HfNbO4 (space group Pmmn), +0.5% biaxial strain in the (001) plane; PET-OMAD-S (machine-learned potential); E_strain 0.933 meV/atom; mean in-plane stress σ_∥ (positive = tensile) 2.823 GPa
Zn4SnGeSi2N8 (space group P1), -2% uniaxial strain along [100]; PBE; lattice parameter a 5.127 Å; cell parameter along the b axis 5.502 Å; lattice constant c 6.534 Å; D_calc 5.596 g/cm3; mean nearest-neighbour distance 1.862 Å; d_min(Sn–first shell) 2.028 Å
CuGaPCl (space group Pmm2); MACE-MPA-0 (machine-learned potential) (remark: doubtful: it includes the strain energy of another functional's geometry); formation energy -0.21 eV/atom
γ-copper(I) chloride, (110)-plane biaxial strain: -0.75%; CHGNet 0.3.0+D3(BJ) (machine-learned potential); wavenumber of the lowest-lying optical phonon at the Brillouin zone centre (negative if imaginary) 190.1 cm⁻¹
Ca2ZrHfO6 (space group P4/mmm); WC (remark: doubtful: it includes the strain energy of another functional's geometry); formation energy -3.23 eV/atom
cubic niobium nitride; LDA; elastic tensor component C44 87.56 GPa; polycrystalline Poisson's ratio ν (Hill average) 0.311; polycrystalline longitudinal sound velocity 7.984 km/s; aggregate shear-wave velocity V_S 4.180 km/s; θ_D^el 637.0 K [observed: C44 = 117 GPa (295 K, neutron scattering), Poisson's ratio = 0.26 (sound velocity), Debye temperature = 363 K (calorimetric, heat capacity); NbN (hexagonal epsilon-NbN, P63/mmc): longitudinal speed of sound = 8.77 km/s (ceramic, 300 K, ultrasonic interferometry), transverse speed of sound = 4.91 km/s (ceramic, 300 K, ultrasonic interferometry)]
LaLuAl2O6 (space group I-42m), at 1.5 GPa; r²SCAN; cell volume per atom 10.3 A^3/atom
LiMg2Mn3O8 (space group R3m); PBEsol; cell volume per atom 9.8 A^3/atom
Pb2ZrSnO6 (space group P4mm); HSE06; calculated E_gap 3.56 eV
MoReS3Se (space group P3m1); PBE+D3(BJ); lattice parameter a 3.135 Å; lattice constant c 12.35 Å; D_calc 7.224 g/cm3; mean nearest-neighbour distance 2.418 Å; d_min(S–first shell) 2.363 Å; maximum first-shell S–neighbour separation r_max 2.399 Å
HfSi3O8 (space group P-4m2); r²SCAN; electron effective mass 0.67 m_e
Sr2HfSnO6 (space group Fm-3m), lattice fixed to that of Sr2HfGeO6; r2SCAN+D3(BJ)-ATM (remark: doubtful); harmonic mean of the directional hole effective masses 1.130 m_e
In2GaAlO6 (space group R3); MACE-MPA-0+D3(BJ) (machine-learned potential); elastic tensor component C44 77.76 GPa; polycrystalline Poisson's ratio ν (Hill average) 0.291; polycrystalline longitudinal sound velocity 6.638 km/s; aggregate shear-wave velocity V_S 3.603 km/s; θ_D^el 541.9 K
GeSi3 (space group P3m1), (10-10)-plane biaxial strain: -1%; Tersoff (force field); cell volume per atom 20.4 A^3/atom
Cs2AgTaS4 (space group Fddd), uniaxial strain ∥ [001]: +2%; PBE; calculated min. direct gap 2.659 eV
tetragonal PbTiO3 (space group P4mm); HSE06; calculated E_gap 2.90 eV
SiGe (space group P3m1); PBE0; calculated min. direct gap 1.637 eV
B6N5Sb (space group P-62m); GFN1-xTB (tight binding) (remark: without LO-TO splitting); highest optical phonon frequency at Γ 1384 cm⁻¹
B2 ruthenium aluminide, uniaxial strain ∥ [001]: -1.2%; PBE; D_calc 7.884 g/cm3; mean nearest-neighbour distance 2.597 Å; d_min(Ru–first shell) 2.597 Å; maximum first-shell Ru–neighbour separation r_max 2.597 Å; average lateral strain 0.384 % [observed: unstrained RuAl (CsCl type (B2), Pm-3m): density = 7.87 g/cm³ (theoretical density)]
HfZr3Se8 (space group P-3m1), (0001)-plane biaxial strain: +1.6%; GFN1-xTB (tight binding) (remark: doubtful: it relaxed to a cell whose proportions differ from the given one's by over 8%; without LO-TO splitting); highest optical phonon frequency at Γ 209 cm⁻¹
LuGaAl2O6 (space group C2/m); HSE06@PBE; calculated E_gap 5.60 eV
Ba3Mg2Ta3Sb10 (space group Amm2); LDA (remark: doubtful: it includes the strain energy of another functional's geometry); formation energy -0.12 eV/atom
La3PbVO8 (space group Cmcm); PBE+U; cell volume per atom 16.4 A^3/atom [observed: volume = 16.06 Å³/atom (293 K, diffraction)]
indium arsenide; r²SCAN; cell volume per atom 28.5 A^3/atom [observed: volume = 27.79 Å³/atom (diffraction)]
tellurium dioxide (space group P4_2/mnm); PBE (remark: doubtful); near-Fermi-level density of states (DOS, window half-width ≈ 0.2 eV) 0.044 states/eV per atom
Ag5InBiO6 (space group P312); PBEsol; cell volume per atom 14.6 A^3/atom
Cs4HfSnCl12 (space group R-3m); PET-OMat-S (machine-learned potential); wavenumber of the lowest-lying optical phonon at the Brillouin zone centre (negative if imaginary) 20.13 cm⁻¹
InSbPAs (space group Pmm2), (010)-plane biaxial strain: +1.5%; revTPSS (remark: doubtful); mean magnitude of the group velocity on the Fermi surface 6.306 10⁵ m/s
AlB2N3 (space group Fmm2); rev-vdW-DF2; formation energy -1.00 eV/atom
CsCl-type PdMn; MACE-MPA-0 (machine-learned potential) (remark: not the ground state); cell volume per atom 15.2 A^3/atom [observed: volume = 15.63 Å³/atom (diffraction)]
Co2PtPd (space group Cmmm), (100)-layered antiferromagnetic order; PBE; near-Fermi-level density of states (DOS, window half-width ≈ 0.4 eV) 1.642 states/eV per atom; maximum local spin moment 1.817 μ_B
HgBi2 (space group P6/mmm); LDA; wavenumber of the lowest-lying optical phonon at the Brillouin zone centre (negative if imaginary) 17.02 cm⁻¹